At the SevenNet-l3i5 (machine-learned potential) level, KCaZrBiO6 in F-43m (on the lattice of KCaZrNbO6) shows a softest optical mode frequency at q = 0 (negative if unstable) of -223.4 cm⁻¹.
In the lab, KCuZrS3 (Cmcm) shows an optical gap of 1.4 eV (at an unstated temperature, by diffuse reflectance, on a powder). At the PBE level, KCuZrS$_3$ in Cmcm (biaxial ε$_∥$ = +2%, (100) plane) shows a theoretical band gap of 0.53 eV.
At the PBEsol level, lithium thiophosphate in I$\bar{4}$2m (+2% strain along the [110] axis, no transverse cell relaxation) shows a softest optical mode frequency at q = 0 (negative if unstable) of 92.15 cm⁻¹.
At the HSE06@PBE level, HgMg$_3$S$_4$ in Cm shows a theoretical lowest direct bandgap of 2.650 eV.
At the PBEsol level, BaSrIrO$_4$ in I4mm (biaxial ε$_∥$ = +0.8%, (001) plane) shows a DOS within ~0.2 eV of E$_F$ of 0.549 states/eV per atom, a total energy per atom referenced to zero strain of 1.657 meV/atom and an average in-plane stress (tensile positive) of 2.570 GPa.
According to PBEsol, SnGe$_2$S$_3$ in Cm (remark: doubtful: it relaxed to a cell whose proportions differ from the given one's by over 8%) has a theoretical lowest direct bandgap of 0.383 eV.
At the HSE06@PBE level, BAl7N8 in P3m1 shows a theoretical lowest direct bandgap of 5.397 eV.
At the LDA level, Fe7Ni in Im-3m shows a magnetization M of 2.14 μB per atom.
According to PBEsol, TiV$_2$NbO$_8$ in Immm (+2.25% [100]/[001] shear strain) has an average nearest-neighbor distance of 1.944 Å, a distance from titanium to the closest atom in its first coordination shell of 1.948 Å and a longest center-to-vertex distance in the Ti coordination polyhedron of 1.968 Å.
Experiment gives unstrained Al2S3 (wurtzite) a band gap of 4.1 eV (298 K). According to GW (G0W0@PBE), aluminium sulfide in Cc (biaxial ε$_∥$ = -4.5%, (001) plane) has a theoretical band gap of 4.00 eV.
At the rigid-ion Morse (force field) level, cubic BTO (uniaxial strain ε = +2% along [001]) shows a total energy per atom referenced to zero strain of 1.989 meV/atom and a σ (uniaxial, tension positive) of 2.445 GPa.
When Mg2Si (Fm-3m) is measured, the smallest direct gap is 2.17 eV (roughly, at 77 K, by reflectivity). At the PBE0@PBE level, magnesium silicide in Fm$\bar{3}$m shows a theoretical lowest direct bandgap of 3.202 eV.
At the PBEsol level, CaTiB$_4$C$_4$ in P4/m (biaxial ε$_∥$ = -1%, (001) plane) shows an atomic volume of 8.9 Å³/atom.
At the r2SCAN level, CsCl-type HfRu (biaxial ε$_∥$ = -3%, (110) plane) shows a DOS within ~0.2 eV of E$_F$ of 0.192 states/eV per atom, a total energy per atom referenced to zero strain of 39.29 meV/atom and an average in-plane stress (tensile positive) of -12.77 GPa.
According to WC, La$_2$Cl$_3$Br$_3$ in Pm (+5.4% [010]/[001] shear strain) has a m$_h$* (harmonic average over directions) of 0.827 m0.
At the PBEsol level, BiTlS$_3$ in R3c (at 0.5 gigapascals) shows a theoretical band gap of 0.79 eV.
According to PBEsol, ZrPtSe2Te2 in P2/m has a DOS within ~0.2 eV of E$_F$ of 0.327 states/eV per atom.
At the PBEsol level, Ta$_2$Nb$_5$VN$_8$ in P3m1 (at 12 gigapascals) shows a DOS within ~0.4 eV of E$_F$ of 0.369 states/eV per atom.
At the PET-OMAD-S (machine-learned potential) level, W$_2$MoN$_3$ in Amm2 shows a relative energy vs. the Imm2 ordering with 50% heteroatomic pairs of -0.654 meV/atom.
In experiments on MnZn (Pm-3m), the volume is 14.47 Å³/atom (diffraction). According to MACE-MPA-0 (machine-learned potential), B2 MnZn in Pm$\bar{3}$m has an atomic volume of 13.7 Å³/atom.
Experimentally, unstrained FeZn13 (C2/m) has a volume of 14.66 Å³/atom (293 K, diffraction). At the PET-OMAD-S (machine-learned potential) level, zeta phase FeZn$_{13}$ (biaxial ε$_∥$ = +1.6%, (001) plane) shows an atomic volume of 14.0 Å³/atom.
Experimentally, HfO2 (P21/c) has a highest zone-centre phonon of 773 cm⁻¹ (Raman scattering). According to PBE, HfO2 in Pca21 (remark: without LO-TO splitting) has a highest optical phonon frequency at Γ of 720 cm⁻¹.
At the LAK level, Ag$_2$Bi$_2$Se$_3$S in Imm2 shows a theoretical band gap of 0.27 eV.
According to vdW-DF-C09, Cd$_4$HgS$_5$ in Cm has a formation energy of -0.73 eV/atom.
According to PBE, GeSiO$_4$ in Cmmm has a formation energy of -2.00 eV/atom.
At the PBE+D3(BJ) level, LiHgP in F$\bar{4}$3m (biaxial ε$_∥$ = +3%, (111) plane) shows an atomic volume of 19.4 Å³/atom.
As measured, RhTe (P63/mmc) has a volume of 19.51 Å³/atom (diffraction). According to r2SCAN, RhTe in Fm-3m has an atomic volume of 20.3 Å³/atom.
According to PBEsol, Zn$_4$Te$_3$S in P$\bar{4}$3m (biaxial ε$_∥$ = -2.4%, (001) plane) (remark: without LO-TO splitting) has a highest optical phonon frequency at Γ of 272 cm⁻¹.
According to SCAN, niobium phosphide in Fm$\bar{3}$m (remark: doubtful) has a DOS within ~0.2 eV of E$_F$ of 0.707 states/eV per atom and an average band velocity magnitude at E$_F$ of 7.156 10⁵ m/s.
According to r2SCAN, rhodium germanide in Pnma (uniaxial strain ε = +0.8% along [100]) has a DOS within ~0.2 eV of E$_F$ of 0.440 states/eV per atom, a total energy per atom referenced to zero strain of 0.629 meV/atom and a σ (uniaxial, tension positive) of 1.624 GPa.
According to BLYP, NiWO4 in P2/c (spins alternating (001) planes) has a magnetization M of 0.00 μB per atom.
At the r2SCAN level, ZnGe3O7 in C2 shows an effective mass of electrons of 0.28 m0.